Simulation summary

At the VASP (PBE-TS) level, LAU-type SiO2 at 250 K and 6 bar (Kr alone) shows an intracrystalline transport barrier of 7.49 RT and a log₁₀ of Henry's constant KH in mmol/(g·bar) of 2.11.
According to DFT (r2SCAN), NdMgSn [Pnma] (remark: 4f moments left out) has a maximum on-site magnetic moment of 0.26 μB, a μ_0M_s of 0.10 T, an absolute value of the spin polarization at EF of 26 % and a ferromagnetic stabilization energy relative to the lowest competing magnetic order of 21 meV per magnetic atom. Experimentally, NdMgSn (I4/mmm) has an ordered moment of 3.4 μB (for Nd, 2 K, neutron powder diffraction).